DFT results

Task: estimate the r²SCAN+D4 result for cubic Te (#221) (relaxed from R-3m).
Answer: volume 31.9 Å³ per atom
In experiments on Te (P3221), the volume is 33.77 Å³/atom (diffraction).

Q: What does DFT-PBE give for SnGe2SeTe2 (Imm2) (+3.6% biaxial strain in the (001) plane)?
A: The volume is 29.7 Å³ per atom.

Task: estimate the DFT (r2SCAN) result for K2SbNbO6 (Fm-3m).
Answer: volume 12.8 Å³ per atom

Task: estimate the DFT (LDA) result for MgAl (P2/m) (+1% uniaxial strain along [001]).
Answer: volume 19.0 Å³ per atom

Task: estimate the PET-OMAD-S (machine-learned potential) result for In2SbBi (P21/m) (+0.8% biaxial strain in the (001) plane).
Answer: volume 28.5 Å³ per atom

Q: What does DFT-PBEsol give for LaYSc2O6 (R32)?
A: The volume is 12.7 Å³ per atom.

Q: What does vdW-DF-C09 give for rhombohedral NaLiNb2O6 (#146)?
A: The volume is 11.4 Å³ per atom.

Q: What does DFT-PBE give for cubic AgBr (#216) (+1% (001) biaxial strain)?
A: The volume is 31.5 Å³ per atom.
Experiment gives unstrained AgBr (Fm-3m) a volume of 24.07 Å³/atom (diffraction).